Simulation summary

CaMg2Bi2 (P-3m1), (0001) surface, 22.8 Å film | r²SCAN | VBM depth below vacuum: 3.85 eV
monoclinic Hf2O7Y2 (No. 12) | GGA-PBEsol | average nearest-neighbor distance around Y (CN = 6): 2.272 Å
trigonal Ga2InSb3 (No. 156) | PET-OMat-S (machine-learned potential) | softest optical mode frequency at q = 0 (negative if unstable): 30.80 1/cm
orthorhombic GeO4Si (No. 20) | PBE+D3(BJ) (remark: doubtful: it includes the strain energy of another functional's geometry) | formation energy from the elements: -2.17 eV per atom
trigonal Al2H8Mg (No. 164) | DFT-LDA | formation energy from the elements: -0.14 eV per atom; vs observed: formation enthalpy -80.33 kJ/mol, or -0.07569 eV/atom (powder, Calvet microcalorimetry)
monoclinic NbS4Se2W2 (No. 8) | PET-OMat-S (machine-learned potential) (remark: doubtful: it includes the strain energy of another functional's geometry) | formation energy from the elements: -0.79 eV per atom
orthorhombic GeO8SiSn2 (No. 71) | DFT-LDA | formation energy from the elements: -2.19 eV per atom
cubic Ga3InSb4 (No. 215) | mBJ | average electron effective mass: 0.04 m_0
As4Se3S3, sheet | DFT-LDA (remark: doubtful: it relaxed to a cell whose proportions differ from the given one's by over 8%) | VBM depth below vacuum: 5.31 eV
trigonal Bi2Sb2SnTe7 (No. 164), silicon at the antimony position (Si_Sb), with 25% silicon | PBE+D3(BJ) | calculated energy separation between the highest filled and lowest empty states: 0.000 eV
rhombohedral Al3GaMgO8Zn (No. 160) | GGA-PBEsol | average volume per atom: 9.7 Å³/atom
SnSi7 (P3m1) | vdW-DF-cx | density of electronic states g(E) within roughly 0.4 eV on either side of the Fermi level: 0.090 states/eV per atom
orthorhombic BTi (No. 62) | PET-OMat-S (machine-learned potential) | average volume per atom: 10.7 Å³/atom; vs observed: volume 10.67 Å³/atom (diffraction)
orthorhombic Cu2FeS4Sn (No. 42), antimony at the tin position (Sb_Sn), 1 of 4 replaced | r²SCAN (remark: doubtful: it includes the strain energy of another functional's geometry) | substitution energy: 1.27 eV
MnFeCl4 (C2/m) | rVV10 | formation energy from the elements: -1.05 eV per atom
trigonal MgN2Sn (No. 156) | GGA-PBE | a-axis length: 3.453 Å | c: 5.596 Å | volumetric mass density: 4.916 g/cm3 | mean nearest-neighbour distance: 2.065 Å | minimum interatomic distance: 2.012 Å